TiTaN2 (P-3m1) was studied in r2SCAN+SOC, where its electronic DOS in a window of about ±0.4 eV centered on the Fermi energy equals 0.536 states/eV per atom.
TiWAl₃Sn (Fdd2) was studied in revTPSS, where its computed energy gap equals 0.00 eV.
K₂PdBr₃Cl (Amm2) was studied in DFT (PBEsol) (remark: doubtful), where its hole effective mass (harmonic mean over directions) equals 3.157 m_e.
Within DFT (PBEsol), PdNiSi (P3m1) is found to have a formation energy per atom of -0.54 eV per atom.
Within DFT (PBE), Mn3Co3AsSb2 (P-62m) is found to have an electronic DOS in a window of about ±0.4 eV centered on the Fermi energy of 0.784 states/eV per atom, a spin polarisation in the vicinity of the Fermi level of -47.68 % and a largest local magnetic moment (spin contribution) of 3.029 μ_B.
A Ti_Hf center in HfZr₂S₆ (P3̄m1) (1 in every 4 substituted) was studied in r2SCAN+D3(BJ), where its computed largest Eg near the Fermi energy equals 0.995 eV and its computed occupied-unoccupied gap equals 0.995 eV.
Sc₂O₃ (C2/m) was studied in HSE06 hybrid DFT, where its computed energy gap equals 5.55 eV. In the lab, Sc2O3 (bixbyite, Ia-3) shows a band gap of 6.3 eV.
Within SevenNet-0 (machine-learned potential), a Bi_Mo center in NbMoS₂Se₂ (P6̄m2) (1 in every 4 substituted) (remark: doubtful: it includes the strain energy of another functional's geometry) is found to have a substitution energy of 3.35 eV.
The (001) surface of BiGaO3 (C2/m) (13.8 Å film) was studied in DFT (PBE), where its valence band maximum below the vacuum level equals 5.11 eV.
A neutral V_Hf center in Co₂HfSi₂ (I4/mmm) (relative to the pure elements, supercell of 25 atoms) was studied in DFT (PBEsol), where its energy of formation equals 4.18 eV.
A sheet of WMoSeTe3 (C2/m) (2 layers) was studied in rev-vdW-DF2 (remark: doubtful), where its hole effective mass (harmonic mean over directions) equals 2.078 m_e.
A (112̄0) slab of ordered In₀.₄Ga₀.₂Al₀.₄P (R3m) (d_slab = 4.0 Å) was studied in r2SCAN+SOC (remark: doubtful: it includes the strain energy of another functional's geometry), where its specific surface energy equals 0.65 J/m^2.
Within r2SCAN meta-GGA, an Au_Cu center in AgCuSn (I4/mmm) (Au doping level: 10%) is found to have an electronic DOS in a window of about ±0.4 eV centered on the Fermi energy of 0.313 states/eV per atom.
A Sn_Si center in MnP-type NiSi (1 in every 16 substituted) was studied in DFT-LDA (remark: doubtful: it includes the strain energy of another functional's geometry), where its substitution energy equals 1.34 eV.
Within DFT (PBEsol), a (1 1 0) slab of ordered Mg₀.₅Zn₀.₅O (P4/mmm) (d_slab = 6.4 Å) is found to have a computed energy gap of 1.21 eV. When Mg0.5Zn0.5O (alloy, P63mc) is measured, the band gap is 4.5 eV (film).
ordered PtSe₁.₂₅Te₀.₇₅ (P3m1) was studied in DFT (PBE), where its electronic DOS in a window of about ±0.4 eV centered on the Fermi energy equals 0.334 states/eV per atom.
A thin (110)-oriented layer of TaC (thickness ≈ 9 Å) was studied in DFT (PBE), where its computed energy gap equals 0.00 eV.
Within DFT (PBEsol), a neutral Si_Ni center in CoNi₂Si₆ (P3̄m1) (relative to the pure elements, supercell of 36 atoms) (remark: doubtful) is found to have an energy of formation of 3.22 eV.
An ultrathin sheet of ordered InSe₀.₅S₀.₅ (P3m1) (4-layer stack) was studied in HSE06@PBE (remark: doubtful), where its valence band maximum below the vacuum level equals 5.86 eV.
Within SevenNet-l3i5+D3(BJ) (machine-learned potential), ordered MgGa₁.₅Al₀.₅O₄ (R3̄m) is found to have a B0 of 173 GPa.
Within rSCAN, a neutral Bᵢ center in BaB₂S₄ (Cc) (relative to the pure elements, supercell of 28 atoms) (remark: doubtful: it includes the strain energy of another functional's geometry) is found to have an energy of formation of 2.76 eV.
Within DFT (PBEsol), a (1 0 0) slab of polar orthorhombic HfO₂ (Pca2₁) (d_slab = 5.2 Å) is found to have a computed minimum direct band gap of 4.068 eV. When bulk HfO2 (phase not stated) is measured, the smallest direct gap is 5.9 eV.
LaScAlGaO6 (R3) was studied in MACE-MPA-0 (machine-learned potential), where its formation energy per atom equals -3.08 eV per atom.
Within PET-OMat-S (machine-learned potential), AuCdSb (F4̄3m) is found to have a formation energy per atom of -0.04 eV per atom.
ordered Ga₀.₅Al₀.₅Sb₀.₂₅P₀.₇₅ (P3m1) was studied in PET-OMAD-S (machine-learned potential), where its atomic volume equals 22.2 Å^3/atom.
A Cd_Sc center in CuScSe₂ (I4̄2d) (Cd doping level: 12.5%) was studied in DFT (PBEsol), where its computed largest Eg near the Fermi energy equals 1.139 eV and its computed occupied-unoccupied gap equals 0.000 eV.
An ultrathin sheet of ordered ZrTe₀.₂₅S₀.₇₅Se was studied in RPBE (remark: doubtful: it includes the strain energy of another functional's geometry), where its mixing enthalpy ΔH_mix with respect to ZrSSe and ZrTeSe in the same 2D structure equals 3.285 meV per atom.
Within r2SCAN meta-GGA, a (1 1 0) slab of 3C-SiC (9.2 Å film with H-terminated surfaces) is found to have an electron affinity (EA) of 2.91 eV.
A (1 0 0) slab of ordered PdSn₀.₅Ge₀.₅ (Pmn2₁) (d_slab = 7.1 Å) was studied in DFT-LDA, where its specific surface energy equals 1.39 J/m^2.
Within PET-OMat-S (machine-learned potential), a (0001) slab of rhombohedral Sb (d_slab = 3.7 Å) is found to have a specific surface energy of 0.16 J/m^2.
Within DFT (PBE), a (10-10) film of CrGeTe2 (about 11 Å thick (on the ordered crystal's own axes), with Se for the outermost Te) (remark: doubtful: the cell may not be fully relaxed) is found to have a magnetization M of 1.00 μ_B/atom.
A (112̄0) slab of Nb₃CN₂ (P6̄m2) (d_slab = 7.5 Å) was studied in DFT (PBE), where its work function equals 4.04 eV.